Simulation summary

We ran HISS on ordered Cs0.5Li0.5I(001) surface (P4/nmm) (10.5 Å thick film) and found that its computed smallest direct gap is 5.252 eV.

We ran DFT-LDA on Al1 Ga3 N2 P2(11-20) surface (R3m) (8.8 Å thick film) and found that its computed smallest direct gap is 0.427 eV.

We ran HSE06 hybrid DFT on a thin (001)-oriented layer of Br6 Tl2 Zr1 (approximately 12 Å thick, indexed in the unit cell of the ordered structure) and found that its computed smallest direct gap is 3.593 eV.

We ran r2SCAN meta-GGA on H1 Lu1 O1 Se1(010) surface (P2_1/m) (7.8 Å thick film) and found that its computed smallest direct gap is 3.285 eV.

When Rb2 Sn1 Sr1 Te4(100) surface (I-42m) (13.0 Å thick film) is calculated with HSE06 hybrid DFT, the computed smallest direct gap is 2.130 eV.

When the (001) surface of Li2TeS3 (P21/c) (3.8 Å film) is calculated with sX-LDA, the computed smallest direct gap is 2.386 eV. Experiment gives bulk Li2TeS3 (P21/c) an optical gap of 1.95 eV (at an unstated temperature, from the optical absorption spectrum).

When ordered HgS0.6Se0.4 (C2) is calculated with HSE06 hybrid DFT, the computed smallest direct gap is 0.183 eV.

We ran r2SCAN meta-GGA on a thin (100)-oriented layer of Cd1 K2 Si1 Te4 (approximately 13 Å thick, indexed in the unit cell of the ordered structure) and found that its computed smallest direct gap is 1.685 eV.

When F3 Na1 (R-3m) is calculated with r2SCAN meta-GGA, the computed smallest direct gap is 2.998 eV.

When Se2 Sn1 (R-3m) is calculated with MS-PBEl, the computed smallest direct gap is 0.992 eV. Experiment gives Se2 Sn1 (P-3m1) a smallest direct gap of 1.62 eV (optical measurement).

We ran HSE06 hybrid DFT on Be1 C1 N2(110) surface (I-42d) (5.4 Å thick film) and found that its computed smallest direct gap is 6.188 eV.

We ran HSE06 hybrid DFT on Ba1 Cs1 H6 Ir1(110) surface (F-43m) (8.8 Å thick film) and found that its computed smallest direct gap is 3.492 eV.

When H4 K2 Pt1(100) surface (P4_2/mnm) (8.3 Å thick film) is calculated with HSE06 hybrid DFT, the computed smallest direct gap is 4.051 eV.

When As2 In2 O1 Rb2(010) surface (C2/m) (10.7 Å thick film) is calculated with HSEsol, the computed smallest direct gap is 1.342 eV.

When the (100) surface of YSc4AlN6 (C2/m) (14.2 Å film) is calculated with HSE06 hybrid DFT (remark: doubtful: the cell's symmetry or starting geometry may have kept it from a lower structure), the computed smallest direct gap is 1.024 eV.

When ordered Ba0.2Sr0.8O (C2/m) is calculated with HSE06 hybrid DFT, the computed smallest direct gap is 4.443 eV.